DFT results

According to HSE03, Cd3ZnS2Se2 (Cm) has a theoretical bandgap energy of 1.7 eV.

At the SCAN level, TaNiAl2 (I-4m2) (-1.5% uniaxial strain along [001]) shows a theoretical bandgap energy of 0.0 eV.

According to PBEsol, hexagonal ZnZrP (#189) (+2.4% [0001] uniaxial strain, lateral dimensions fixed) has a theoretical bandgap energy of 0.0 eV.

According to optB88-vdW, WMoS4 (P-6m2) (+1.2% uniaxial strain along [0001]) has a theoretical bandgap energy of 1.0 eV. In experiments on unstrained WMoS4 (alloy, P63/mmc), the band gap is 1.4 eV (photoluminescence at ambient conditions).

According to PBEsol, tetragonal VW2HfN2 (#99) has a theoretical bandgap energy of 0.0 eV.

According to r2SCAN, trigonal GaInSc2O6 (#164) has a theoretical bandgap energy of 2.7 eV.

At the HSE06@PBE level, sinoite (Si2N2O) shows a theoretical bandgap energy of 6.5 eV.

According to PW91, trigonal MoTiN2 (#164) has a theoretical bandgap energy of 0.0 eV.

At the GLLB-SC level, monoclinic Ga2Al2P2AsSb (#8) (ε_biax = -1% in the (100) plane) shows a theoretical bandgap energy of 1.1 eV.

At the r2SCAN level, tetragonal CuCdO2 (#115) shows a theoretical bandgap energy of 0.0 eV.

According to PBEsol, tetragonal Co4Pd (#139) has a theoretical bandgap energy of 0.0 eV.

According to HSE06, orthorhombic NbNaO3 (#38) has a theoretical bandgap energy of 3.4 eV. In the lab, NbNaO3 (Pbcm) shows a band gap of 3.78 eV (295 K, spectroscopic ellipsometry).